Computed values

According to DFT-r2SCAN, K2Cr2Sb2O7 (C2/m) has a largest spin moment on one atom of 2.680 μB.
Experimentally, unstrained CoF2 (rutile, P42/mnm) has an ordered moment of 2.57 μB (powder, for Co, neutron diffraction). According to HSEsol, cobaltous fluoride (#136) (-4.5% (001) biaxial strain) has a largest spin moment on one atom of 2.759 μB.
According to DFT-PBE, SnCrTi (#62) has a largest spin moment on one atom of 0.150 μB.
At the DFT (LDA) level, TiZrMn2O6 (#146) (+0.75% (0001) biaxial strain) shows a largest spin moment on one atom of 4.210 μB, an energy relative to the unstrained cell of 1.143 meV/atom and a mean in-plane stress, positive in tension of 2.506 GPa.
Experiment gives KFeCl3 (Pnma) an ordered moment of 4.1 μB (for Fe, 4.2 K, neutron powder diffraction). According to DFT (LDA), KFeCl3 (Pnma) has a largest spin moment on one atom of 3.454 μB.
At the rev-vdW-DF2 level, VHfS3Se (#156) shows a largest spin moment on one atom of 1.135 μB.
At the PBE+U level, LiCoSnO4 (Imma) shows a largest spin moment on one atom of 0.000 μB.
At the DFT-PBE level, a freestanding sheet of nickelous bromide shows a largest spin moment on one atom of 1.389 μB.
At the DFT-r2SCAN level, Ga3CoBa2O8 (#4) shows a largest spin moment on one atom of 2.970 μB.
Experiment gives unstrained Cr2O3 (R-3c) an ordered moment of 2.48 μB (for Cr, by spherical neutron polarimetry). According to PBEsol+U, Cr2O3 (R-3c) (+1% biaxial strain in the (0001) plane) has a largest spin moment on one atom of 2.936 μB.
In the lab, CaMnO3 (perovskite, Pnma) shows an ordered moment of 2.6 μB (for Mn, neutron diffraction). According to DFT-r2SCAN, calcium manganese oxide (#140) has a largest spin moment on one atom of 2.716 μB.
At the DFT-HSE06 level, NiP2SnSe6 (#5) shows a largest spin moment on one atom of 1.455 μB.